Simulation summary

At the r2SCAN+U, with HSE06's ε∞ level, RbCoF3 [No. 221] shows a highest phonon at Γ with LO-TO splitting of 476 cm⁻¹.
At the revPBE level, RbClO3 [No. 160] (remark: it relaxed far from the starting structure; without LO-TO splitting) shows a highest zone-center phonon of 901 cm⁻¹.
At the r2SCAN level, wolframite-type MgWO4 [No. 13] (remark: the highest of several in any direction) shows a LO phonon at Γ of 924 cm⁻¹.
At the PBE0 level, triphylite (LiFePO4) (r2SCAN+U relaxed structure) shows a computed band gap of 4.94 eV.
At the PBE0 level, yellow-phase CsSnI3 [No. 62] (structure from r2SCAN with the rVV10 vdW correction) shows a computed band gap of 3.33 eV.
At the BLYP level, B1 PbTe shows a highest phonon at Γ with LO-TO splitting of 98.8 cm⁻¹ and a LO phonon at Γ of 98.8 cm⁻¹. As measured, it has a zone-centre LO phonon of 114 cm⁻¹ (NaCl type, 300 K).
At the B3LYP level, TiOBr [No. 59] (at the r2SCAN+U+rVV10 geometry) shows a computed least direct gap of 2.51 eV. When TiOBr (Pmmn) is measured, the band gap is 1.65 eV (bulk).
According to vdW-DF2, CoP [No. 62] has a volume of 12.8 Å³ per atom. Experimentally, it has a volume of 11.66 Å³/atom (diffraction).
According to GLLB-SC, defect chalcopyrite ZnGa2Se4 (geometry optimized with r2SCAN) has a computed least direct gap of 2.60 eV. Experiment gives ZnGa2Se4 (I-4) a band gap of 2.47 eV (powder, 295 K, diffuse reflectance).
At the SCAN level, cubic perovskite KMnF3 shows a volume of 14.5 Å³ per atom. When it is measured, the volume is 14.68 Å³/atom (240 K, diffraction).
At the r2SCAN+D4 level, ZB InP shows a lattice constant a of 5.888 Å. As measured, InP (F-43m) has a = 5.86 Å (zinc blende, powder XRD).
At the PBEsol level, LuIr2 [No. 227] shows a lattice constant a of 7.425 Å. As measured, it has a = 7.46 Å (diffraction).